Calculated properties

## Ba2YCu4O8 (space group Cmmm)
r²SCAN results
bulk modulus B: 119 GPa
experiment: bulk modulus 108.4 GPa (powder, synchrotron X-ray diffraction in helium at room temperature)

## FeCo₄Ni₈ (311) (space group No. 12)
r²SCAN results
E_surf: 2.2 J/m²

## Cu₃Ga₃Te₄Se₂ (space group No. 5)
HSE results
theoretical minimum direct band gap: 1.31 eV
theoretical E_g (with SOC): 1.11 eV

## Lu₇HfNb₈C₁₆ (space group No. 2)
r²SCAN results
mean atomic volume: 12 Å^3/atom

## ScMoO₂ (space group No. 15)
r2SCAN+U results
density ρ: 5.14 g/cm3
decomposition energy (negative if stable): 277 meV/atom

## Mn2Pd3Sn (space group C2/m), neutral Mn vacancy, Mn-rich
r²SCAN results
ΔE_f: 0.9 eV

## Zr₅CrSb₂ (space group No. 140)
r²SCAN results
shear modulus: 56 GPa
elastic modulus: 144 GPa

## Sm2Pt3Ge5 (space group Ibam)
r²SCAN results
ΔH_f: -0.9 eV per atom

## HfSn9O20 (space group C2/m)
r²SCAN results
mean atomic volume: 12 Å^3/atom

## Pd₂Si (palladium silicide) (space group No. 189), boron at an interstitial site (Bᵢ)
r²SCAN results
E_b of one added B atom: -0.98 eV
lattice volume expansion due to a single boron interstitial: 6.8 Å³
ΔM_tot of the cell on adding one B atom: 0.00 Bohr magnetons

## MgSiAsP (space group I212121)
r²SCAN results
ΔH_f: -0.5 eV per atom

## CaRh₂Sn (space group No. 225)
r²SCAN results
shear modulus: 58 GPa
elastic modulus: 153 GPa

## scheelite-type BaMoO4 (space group I41/a), start: r²SCAN
G0W0 from r2SCAN results
lowest direct QP gap from one-shot GW starting from r2SCAN: 6.61 eV
energy difference between the lowest direct and fundamental quasiparticle gaps (G₀W₀, r²SCAN starting point): 0.00 eV
experiment: optical gap 4.3 eV (scheelite, powder, solid-state synthesis at 900 C, crystallite size 154 nm, UV-Vis absorption)

## Co₃RuO₈ (space group No. 71)
r²SCAN results
elongation of the equilibrium crystal shape: 1.14
equilibrium morphology flatness: 1.27
proportion of the equilibrium particle surface occupied by the dominant facet type: 31 %
⟨γ⟩_Wulff: 1.40 J/m²
formation energy of a 5 nm nanoparticle: -1.055 eV per atom
sphericity (Wulff construction): 0.91

## Ba8Sr7Bi8CdIn8O48 (space group P1), (01-2) surface
r²SCAN results
E_surf: 1.1 J/m²

## HfZn₂Al (221) (space group No. 123)
GGA-PBEsol results
vacuum work function: 4.2 eV

## Ca₂Bi₂O₅ (space group No. 2), substitutional tin on the bismuth site (SnBi)
r2SCAN, against HSE06's band edges results
donor ionization energy: 1.81 eV
acceptor level above the VBM: 1.94 eV
depth of the defect's deepest level from the nearer band edge: 1.81 eV

## Co2VSn (space group Fm-3m)
r²SCAN results
max. atomic moment: 1.20 Bohr magnetons
μ_0M_s: 0.66 T
magnitude of the spin polarization at the Fermi level: 100 %
lowest energy among non-FM spin configurations, referenced to FM: 82 meV per magnetic atom
experiment: saturation moment per atom 0.3 μB (L2_1)

## SiP₂O₇ (silicon pyrophosphate) (space group No. 176)
r²SCAN results
hole polaron level above the VBM: 2.52 eV
self-trapping energy E_ST of a hole: 0.87 eV

## BiCuW₂O₈ (111̄) (space group No. 12)
r2SCAN+rVV10 results
E_surf: 0.7 J/m²

## C15 ZrMo₂ (space group No. 227)
r²SCAN results
remark: −3.16 eV and −2.43 eV on other faces
E_ads(O) from r2SCAN: -3.38 eV

## CaYMg₆ (space group No. 123)
r²SCAN results
magnetization M: 0.0 Bohr magnetons per atom

## Hg2CdTe2S (space group Cmc21), interstitial Be
r2SCAN+rVV10 results
remark: with one Cd atom pushed out of its site, with the framework broken
E_b of one added Be atom: -0.33 eV

## RbAuSe (space group No. 63)
r2SCAN+rVV10 results
density ρ: 6.40 g/cm3
decomposition energy (negative if stable): -43 meV/atom
E_coh: 3.26 eV per atom

## Pd3Pb2Se2 (space group R-3m), (0001) surface
the study of adsorption in HSE06+D4 (starting from r2SCAN's structures) results
OH adsorption energy (HSE06+D4): 0.34 eV
ΔE_ads of O (HSE06-D4): 2.28 eV
HSE06-D4 adsorption energy of O relative to that of OH: 1.94 eV

## La₂TiPd₉ (space group No. 123)
r²SCAN results
mean atomic volume: 17 Å^3/atom

## Na₂CaV₄O₁₂ (space group No. 125)
r2SCAN+U results
density ρ: 3.02 g/cm3
decomposition energy (negative if stable): -10 meV/atom

## W₂AlB₂ (space group No. 65)
r²SCAN results
remark: with spin-orbit coupling
decomposition energy (negative if stable): 51 meV/atom

## BaCr(PO₄)₂ (space group No. 12)
r2SCAN+U results
bulk modulus B: 74 GPa

## Nb2Se (space group P4/nmm), no spin
r2SCAN+D4 results
density ρ: 7.62 g/cm3
total DOS at the Fermi energy: 0.627 per eV per atom

## Lu₂FeAl₃ (space group No. 166)
r²SCAN results
majority-minus-minority spin polarisation of the current: 34 %
lowest plasma frequency ω_p along any direction: 4.22 eV
intraband plasma frequency maximised over crystal directions: 4.57 eV
product of bulk resistivity and electron mean free path: 12.7 10⁻¹⁶ Ω m²
ρλ figure of merit along the optimum axis: 10.4 10⁻¹⁶ Ω m²
ρλ along the worst axis: 14.2 10⁻¹⁶ Ω m²

## Mg7HgCd8Te4Se12 (space group P1)
HSEsol results
magnetization M: 0.0 Bohr magnetons per atom